DFT (LDA) predicts that tetragonal TiSiC₂ (P-4m2) (external pressure of 3 GPa) has a volume of 11 Å³/atom. PET-OMAD-S (machine-learned potential) predicts that rhombohedral CdInSbSe (R3m) (remark: without LO-TO splitting) has a highest zone-center phonon of 187 cm-1. Measurements on AlN (P63mc) find a formation enthalpy of -318 kJ/mol (298 K, Kubaschewski thermochemical tables). SCAN+rVV10 gives AlN (P42/mnm) a formation energy of -1.7 eV/atom. HLE17 predicts that trigonal In₂B₆N₅P₃ (P3m1) has a computed band gap of 0.0 eV. DFT-r2SCAN gives tetragonal V₄CrFe (P4/mmm) (under biaxial strain of +1% in the (001) plane) a density of states within about 0.2 eV of the Fermi level of 0.657 states/eV per atom, an energy relative to the unstrained cell of 3.406 meV/atom and a mean in-plane stress, positive in tension of 4.320 GPa. DFT-HSE06 gives hexagonal HfNiP (P-6m2) (+2.4% biaxial strain parallel to (0001), zero out-of-plane strain) a density of states within about 0.2 eV of the Fermi level of 0.446 states/eV per atom, a mean Fermi velocity of 5.112 10⁵ m/s, an energy relative to the unstrained cell of 26.17 meV/atom and a mean in-plane stress, positive in tension of 11.44 GPa. MACE-MPA-0 (machine-learned potential) predicts that orthorhombic NaIn₂I₃ (Immm) (under biaxial strain of -3% in the (010) plane) has an energy relative to the unstrained cell of 9.957 meV/atom and a mean in-plane stress, positive in tension of -1.411 GPa. optB88-vdW predicts that orthorhombic CsNbS₃ (Amm2) has a hole mass (harmonic mean over directions) of 0.847 m_e. SevenNet-l3i5 (machine-learned potential) gives tetragonal ScV₂Ga₄ (I4/mmm) a volume of 16 Å³/atom. SevenNet-l3i5 (machine-learned potential) gives rhombohedral Pt₂NiAl₃ (R3m) a volume of 17 Å³/atom. optB88-vdW predicts that orthorhombic CaLaIrNi (Amm2) has a computed band gap of 0.0 eV. PET-MAD-S 1.6 (machine-learned potential) gives orthorhombic Ca₂Cu₂In (Immm) a shear modulus (Hill average) of 23.94 GPa, a Young's modulus (Hill average) of 62.22 GPa, a Poisson's ratio (Hill average) of 0.299, a longitudinal speed of sound in a polycrystal of 4.165 km/s, a transverse speed of sound in a polycrystal of 2.229 km/s and an elastic Debye temperature of 263.7 K. DFT-HSE06 gives trigonal ordered Cd₀.₂₅Zn₀.₇₅Se₀.₇₅Te₀.₂₅ (P3m1) (ε_[11-20] = +0.75%, uniaxial) a computed smallest direct gap of 0.703 eV, an energy relative to the unstrained cell of 0.276 meV/atom and a uniaxial stress, positive in tension of 0.450 GPa. PET-OMAD-S (machine-learned potential) gives ZnIn2Te4 (P-42m) a volume of 33 Å³/atom. DFT-HSE06 gives monoclinic ordered Sc₀.₂₅In₀.₂₅Al₀.₅N (Cm) a formation energy of -1.0 eV/atom. DFT-r2SCAN gives tetragonal Mg₆PtAg (I4/mmm) a density of 4.853 g/cm³, a mean distance to the nearest neighbour of 2.844 Å, a lattice constant a of 4.720 Å, a lattice constant c of 13.79 Å and a mean distance from the Pt site to its 8 nearest neighbours of 2.783 Å. PET-MAD-S 1.6 (machine-learned potential) predicts that orthorhombic PtPbSe (Pca2₁) has a volume of 22 Å³/atom. DFT-HSE06 predicts that cubic Pd₃Al (Pm-3m) has a computed band gap of 0.0 eV. DFT-HSE06 gives orthorhombic Mg₃SSe₂ (Immm) (under biaxial strain of -1% in the (001) plane) a computed smallest direct gap of 2.832 eV. DFT-r2SCAN predicts that NbW2Mo2C5 (P3m1) has a resistivity at 300 K of 24 μΩ cm. DFT (LDA) predicts that tetragonal Ca₄BiTeSBr (I-4m2) (remark: doubtful: it includes the strain energy of another functional's geometry) has an energy of mixing from Ca4BiTe2Br and Ca4BiS2Br in the I4/mmm structure of 3.252 meV/atom. HSE03 gives tetragonal FeCu₂Sn₄ (I4/mmm) a lowest optical phonon at the zone centre (negative if imaginary) of -63.07 cm⁻¹. DFT-r2SCAN gives B4PAs2Sb (Pmm2) (+0.5% biaxial strain in the (100) plane) a longest distance from P to its first shell of neighbours of 2.029 Å and a strain normal to the (100) plane of -0.132 %. DFT-PBEsol predicts that orthorhombic SrCd₄Se₂S₃ (Immm) (remark: doubtful: the gap is so narrow that the bands may be inverted) has a hole mass (harmonic mean over directions) of 0.441 m_e.